ordered Si2.5Ge0.5C2 (I-4) by rev-vdW-DF2 -> calculated bandgap energy 0.95 eV
Au2Ba3 (R-3), at 3 GPa by PBEsol -> average DOS within approximately ±0.4 eV of the Fermi level 0.825 states/eV per atom
MgGeN2 (magnesium germanium nitride) (P3m1) by GW (G0W0@PBE) -> calculated bandgap energy 0.70 eV [expt.: MgGeN2 (Pna21): band gap = 4.28 eV (film, optical transmittance)]
Cd2PI (R3m), ε_biax = -0.5% in the (0001) plane by PBE+D3 -> E_strain 0.545 meV/atom, mean biaxial stress (tension positive) -0.483 GPa
PtKCsF6 (F-43m), +3% [111] uniaxial strain, lateral dimensions fixed by PBE -> E_strain 0.149 meV/atom, uniaxial stress (tension positive) 0.081 GPa
Sr2PbTiO6 (Amm2) by PBEsol -> enthalpy of formation -2.41 eV per atom
CrMoSi2 (P21), -2.4% (001) biaxial strain, out-of-plane dimension fixed by revPBE (remark: doubtful) -> total magnetic moment per atom 0.00 μB per atom
ordered Cd0.5Zn0.5S (P3m1) by LDA -> effective mass of electrons 0.13 m_e
ordered Mg0.5Hg0.5S (P-4m2), ε_biax = -2.4% in the (001) plane by PBEsol (remark: doubtful) -> average ε_∞ 6.414, n_∞ (orientational average) 2.533
HfTe2 (hafnium ditelluride), ultrathin sheet by PET-MAD-S 1.6 (machine-learned potential) -> average in-plane Young's modulus Y_2D 46.30 N/m
GaSc2N3 (Immm) by PBEsol -> cell parameter a 3.111 Å, unit cell dimension b 4.467 Å, c lattice constant 9.221 Å, density 5.226 g/cc, ⟨d_NN⟩ 2.169 Å, shortest Ga–neighbor distance in the first coordination shell 2.156 Å
WSeTe, sheet by LDA -> CBM depth below vacuum 3.86 eV
SnCO4 (I-4), ε_biax = -1.2% in the (001) plane by GW (G0W0@PBE) -> calculated bandgap energy 4.64 eV
ordered Mg0.5Cd0.5S (R-3m), -2.4% [11-20] uniaxial strain, lateral dimensions fixed by PBE+D4 -> calculated bandgap energy 1.33 eV
ordered PbS0.5Se0.5 (P4/mmm), +2.4% (110) biaxial strain, out-of-plane dimension fixed by LDA -> ⟨d_NN⟩ 2.972 Å, shortest Se–neighbor distance in the first coordination shell 2.972 Å, distance from Se to its farthest first-shell neighbor 3.043 Å
SnSeTe (R3m) by r2SCAN+rVV10 -> average DOS within approximately ±0.2 eV of the Fermi level 0.501 states/eV per atom, mean magnitude of the group velocity on the Fermi surface 6.826 10⁵ m/s
Ni2CoFeB4 (Pm) by PBEsol -> mean atomic volume 7.7 A^3/atom
rock-salt TiN (Fm-3m), +0.5% uniaxial strain along [111] by MEAM (force field) -> mean atomic volume 9.5 A^3/atom [expt.: unstrained TiN (Fm-3m): volume = 9.49 Å³/atom (diffraction)]
2H-silicon carbide, ε_biax = +2.4% in the (10-10) plane by PBEsol -> c lattice constant 5.172 Å, density 3.088 g/cc, ⟨d_NN⟩ 1.893 Å, shortest C–neighbor distance in the first coordination shell 1.893 Å, distance from C to its farthest first-shell neighbor 1.937 Å, out-of-plane strain normal to (10-10) -0.734 % [expt.: unstrained SiC (2H (wurtzite), P63mc): a = 3.08, c = 5.05 Å; unstrained SiC (2H wurtzite, P63mc): density = 3.2 g/cm³ (single crystal, X-ray density, X-ray diffraction)]
SnGeSi4O12 (C2), ε_biax = -1% in the (001) plane by rigid-ion Morse (force field) -> mean atomic volume 14.0 A^3/atom
Mg2ZnPAs (P3m1) by LDA -> G_VRH 37.25 GPa, Hill-averaged Young's modulus 94.86 GPa, single-crystal elastic constant C11 128.5 GPa, single-crystal elastic constant C12 54.03 GPa, single-crystal elastic constant C13 36.97 GPa
LuAlO3 (LuAP) (Cm) by PBE -> enthalpy of formation -3.06 eV per atom
B2 CuSc (Pm-3m) by PET-OMAD-S (machine-learned potential) -> mean atomic volume 16.5 A^3/atom [expt.: volume = 17.26 Å³/atom (diffraction)]
ZrSSe, sheet by PBE -> calculated direct band gap 0.683 eV